1. Ba2ZnFeO6 in Fm-3m: r2SCAN+U stiffness matrix element C$_{11}$ 171 GPa, stiffness matrix element C$_{12}$ 102 GPa, stiffness matrix element C$_{44}$ 73.8 GPa
2. cubic Sr$_{2}$CaWO$_{6}$: HSE06 calculated band gap E$_{g}$ 4.28 eV [experimental value: Sr2CaWO6 (P21/c): band gap = 3.6 eV (powder, diffuse reflectance)]
3. Sc$_{5}$SeS$_{4}$ in Immm, orthorhombic: r2SCAN unscreened plasma energy of the conduction electrons 5.88 eV, smallest eigenvalue of the unscreened plasma frequency tensor 5.47 eV, lowest bulk plasmon energy 2.75 eV, width of the transparent region above the plasmon frequency 0.72 eV, negative of the ratio of the real to the imaginary part of the permittivity at 633 nm 2.3, solar absorptance of an opaque sample 28 %
4. Ba$_{2}$MgPd$_{4}$Ge$_{3}$ in P$\bar{4}$m2, tetragonal: r2SCAN Ba-5d N(E$_{F}$) per eV per Ba atom 0.62, Pd-4d N(E$_{F}$) per eV per Pd atom 0.30, Ge-4s N(E$_{F}$) per eV per Ge atom 0.039, Ge-4p N(E$_{F}$) per eV per Ge atom 0.85
5. Tl$_{4}$Y$_{3}$NpS$_{8}$ in R$\bar{3}$m, rhombohedral: r2SCAN+rVV10 Tl 6s orbital occupancy per atom 1.9, DOS-weighted average of E − E$_{VBM}$ over occupied Tl 6s states -5.04 eV, Tl 6p orbital occupancy per atom 0.9, Y 4d orbital occupancy per atom 1.7, Np 6d orbital occupancy per atom 2.0, Np 5f orbital occupancy per atom 4.2
6. NiIBr$_{4}$ in C2/c, monoclinic: HSE06 calculated bandgap E$_{g}$ for a single spin orientation 2.31 eV
7. C14H11LiO4 in P-1: r2SCAN+rVV10 formation energy per atom -0.38 eV atom⁻¹
8. Sc$_{4}$ZrNi$_{2}$Bi in I4/mcm, tetragonal: r2SCAN mean atomic volume 20.5 Å3/atom